First-principles data

Na2K2SiCN4 (Cm) by PET-OMat-S (machine-learned potential) → volume 18.6 Å³ per atom
Zr2GeAsTe2 (P-4m2) by r²SCAN+rVV10+SOC → volume 22.0 Å³ per atom
Ga6InP5As2 (R3m), uniaxial [11-20] strain of -2.25% by DFT-HSE06 → volume 21.6 Å³ per atom
CaGeCl4 (C2/m) by r²SCAN+rVV10 → volume 26.5 Å³ per atom
B1 sodium bromide, uniaxial [110] strain of -1% by DFT-r2SCAN → volume 25.9 Å³ per atom [expt.: unstrained NaBr (Fm-3m): volume 26.64 Å³/atom (diffraction)]
InNi4Sb (C2/m) by r²SCAN+rVV10 → volume 13.5 Å³ per atom
YHfCu4Al2 (P-6m2) by SOGGA11 → volume 17.3 Å³ per atom
CdPbSTe (R3m) by DFT-r2SCAN → volume 32.9 Å³ per atom
AgNCO (Cmcm), (010) plane strained biaxially by +1.6% by DFT (LDA) (remark: doubtful: it relaxed to a cell whose proportions differ from the given one's by over 8%) → volume 14.5 Å³ per atom
W2GaP (P4mm) by DFT-r2SCAN → volume 14.6 Å³ per atom
InCu5Ge (P4/mmm) by DFT-r2SCAN → volume 14.2 Å³ per atom
AuPS2 (Pm), +2% biaxial strain in the (100) plane by rev-vdW-DF2 → volume 22.7 Å³ per atom
GaV2 (I4/mmm) by DFT-PBEsol → volume 13.5 Å³ per atom
Pd2Nb (Immm), 6 GPa by r²SCAN+SOC → volume 15.2 Å³ per atom
L11 CuPt, (11-20) plane strained biaxially by +4.5% by DFT-HSE06 → volume 14.6 Å³ per atom
ordered MgS0.2Se0.8 (Immm) by PET-OMAD-S (machine-learned potential) → volume 19.6 Å³ per atom
Sn3STe2 (Cm) by WC → volume 28.4 Å³ per atom
Zr2Cu (C2/m), 7.5 GPa by DFT-HSE06 → volume 18.4 Å³ per atom [expt.: Zr2Cu (I4/mmm) at ambient pressure: volume 19.33 Å³/atom (diffraction)]
LuLaCdSiO6 (R3) by DFT-r2SCAN → volume 11.9 Å³ per atom
C2MgN2S2 (P21/c) by MACE-MPA-0+D3(BJ) (machine-learned potential) → volume 16.8 Å³ per atom
ordered Mg0.5Cd0.5S (P3m1), uniaxial [1-100] strain of -3% by BEEF-vdW → volume 24.6 Å³ per atom
TiSn2Se4S2 (C2/m) by rVV10 → volume 24.6 Å³ per atom
YAgMgCa (F-43m), uniaxial [110] strain of +3.6% by DFT-HSE06 → volume 27.3 Å³ per atom
SnGaZr4N2 (P-6m2) by DFT-PBEsol → volume 16.3 Å³ per atom